First-principles data

crystal & symmetry & method & cell volume per atom [A^3/atom] & experiment \\
\hline
B4 Mg1 & Pnma & LAK & 8.9 & volume 9.04 Å³/atom (diffraction) \\
Mn5 O12 Si3 & Ia3̄d & DFT (r2SCAN) & 10.3 & volume 10.40 Å³/atom (diffraction) \\
A15 V₃Sn & - & revPBE & 15.5 & volume 15.39 Å³/atom (diffraction) \\
O11 Pb2 Se2 V2 & P1̄ & DFT (LDA) & 13.2 & volume 14.04 Å³/atom (293 K, diffraction) \\
γ-CsPbI3 & Pnma & PBE0 & 49.3 & volume 47.46 Å³/atom (295 K, diffraction) \\
Cd1 Cs2 Ge3 Se8 & P2₁2₁2₁ & DFT (PBEsol) & 30.9 & volume 31.10 Å³/atom (293 K, diffraction) \\
CsTbCdSe3 & Cmcm & HSEsol & 30.9 & volume 31.23 Å³/atom (153 K, diffraction) \\
triclinic CuWO₄ & - & HSEsol & 10.9 & volume 11.10 Å³/atom (diffraction) \\